Calculations on the (0001) beta-trisilicon tetranitride surface (4.4-Å-thick slab) with PBE0@PBE yield an electron affinity of 3.80 eV. In the lab, Si3N4 (amorphous) shows an electron affinity of 2 eV. With DFT-PBE, we obtain for a C-on-N substitution (next to 2 Si) in Hf3Si3N8 (#146) (substitution level 1/16) a net spin moment of the cell of 1 μB and a largest spin moment on one atom of 0.316 μB. Calculations on the (110) surface of SnGe (F-43m) (8.6 Å film, hydrogen-capped) with DFT-PBEsol yield an electron affinity of 3.78 eV. Calculations on the (110) surface of ZrTiN2 (P4/mmm) (6.6 Å film) with DFT-PBE (remark: doubtful: it includes the strain energy of another functional's geometry) yield a surface energy of 1.18 J/m². With DFT-PBEsol, we obtain for the (001) facet of Ni-Cu compound Ni2Cu3 (#12) (4.0-Å-thick slab) (remark: doubtful: it includes the strain energy of another functional's geometry) a surface energy of 2.64 J/m². With DFT-PBE, we obtain for a freestanding sheet of ordered HfS0.75Te0.25Se an electron affinity of 4.97 eV. With PET-OMat-S (machine-learned potential), we obtain for TaWGeSi3 (Amm2) a shear modulus (Hill average) of 138.6 GPa, a Young's modulus (Hill average) of 332.3 GPa, a Poisson's ratio (Hill average) of 0.199, a longitudinal speed of sound in a polycrystal of 6.107 km/s, a transverse speed of sound in a polycrystal of 3.746 km/s and an elastic Debye temperature of 503.5 K. With DFT-PBEsol, we obtain for the (010) facet of HfTiN (hafnium titanium nitride) (#65) (11.2-Å-thick slab) a mean distance to the nearest neighbour of 2.113 Å, a distance between the film's outermost nuclei of 10.31 Å and a shortest distance between two atoms of 2.069 Å. Calculations on an Al-on-Cd substitution in Nb2Cd3P4 (niobium cadmium phosphide) (#215) (substitution level 1/12) with DFT-r2SCAN yield a density of states within about 0.4 eV of the Fermi level of 0.545 states/eV per atom. Calculations on the Ir-Ni-Cu compound IrNi2Cu (#47) with DFT-PBE yield a lattice constant a of 2.613 Å, a lattice constant b of 3.614 Å, a lattice constant c of 5.148 Å, a density of 12.74 g/cm³, a mean distance to the nearest neighbour of 2.568 Å and a shortest distance between two atoms of 2.563 Å. Calculations on In4P3N (P-43m) with DFT-PBE yield a volume of 23.5 Å³ per atom. Calculations on the (100) facet of In2AlAs3 (indium aluminum arsenide) (#119) (4.3-Å-thick slab) with RPBE+D3 yield an ionization energy of 5.17 eV. With DFT-PBEsol, we obtain for the (010) facet of HfSnS4 (hafnium tin sulfide) (#7) (6.3-Å-thick slab) a mean distance to the nearest neighbour of 2.447 Å, a distance between the film's outermost nuclei of 5.562 Å and a shortest distance between two atoms of 2.415 Å. Calculations on NiAs-type chromium monoantimonide with DFT-PBE yield a formation energy of 0.10 eV per atom. In the lab, CrSb (P63/mmc) shows a formation enthalpy of -6 kJ/mol (give or take 0.028, at 298 K, by direct synthesis calorimetry). With DFT-r2SCAN, we obtain for body-centered cubic elemental tantalum a density of states within about 0.2 eV of the Fermi level of 1.231 states/eV per atom and a mean Fermi velocity of 6.322 10⁵ m/s. Calculations on the (111) L12 Cu3Pt surface (10.8-Å-thick slab) with DFT-PBEsol (remark: doubtful) yield a density of states within about 0.2 eV of the Fermi level of 0.429 states/eV per atom. Calculations on the (0001) facet of TiGe (titanium germanide) (#194) (10.1-Å-thick slab) with DFT (LDA) yield a computed band gap of 0.00 eV. With DFT-PBE, we obtain for Heusler SnCo2Ti (#225) a magnetic moment of 0.50 μB per atom. In the lab, it shows a saturation moment per atom of 0.49 μB. With DFT (LDA), we obtain for the (11-20) facet of Ag-Al compound AgAl (#187) (5.9-Å-thick slab) a work function of 4.33 eV. With CHGNet 0.3.0 (machine-learned potential), we obtain for VSn3O8 (vanadium tin oxide) (#71) a shear modulus (Hill average) of 48.76 GPa, a Young's modulus (Hill average) of 132.2 GPa, a highest zone-centre vibration of the computed cell of 687.6 cm⁻¹, an energy of mixing from VO2 and SnO2 in the P42/mnm structure of -13.31 meV/atom, a Poisson's ratio (Hill average) of 0.355 and a longitudinal speed of sound in a polycrystal of 5.939 km/s. With DFT-PBEsol, we obtain for ordered W0.6Mo0.4 (#69) a lattice constant a of 3.144 Å, a lattice constant b of 4.450 Å, a lattice constant c of 22.25 Å, a density of 15.86 g/cm³, a mean distance to the nearest neighbour of 2.718 Å and a shortest distance between two atoms of 2.712 Å. Calculations on the (001) surface of rock-salt MnO (Fm-3m) (8.7 Å film) with SevenNet-0 (machine-learned potential) (remark: not the ground state) yield a surface energy of 0.54 J/m². Calculations on the (100) facet of HfVO4 (hafnium vanadium oxide) (#65) (13.1-Å-thick slab) with DFT-PBEsol yield a magnetic moment of 0.17 μB per atom. Calculations on TiSnSi8C10 (R3m) with GFN1-xTB (tight binding) yield an elastic constant C44 of 79.97 GPa, a highest zone-centre vibration of the computed cell of 879.5 cm⁻¹, a Poisson's ratio (Hill average) of 0.263, a longitudinal speed of sound in a polycrystal of 9.605 km/s, a transverse speed of sound in a polycrystal of 5.444 km/s and an elastic Debye temperature of 799.0 K.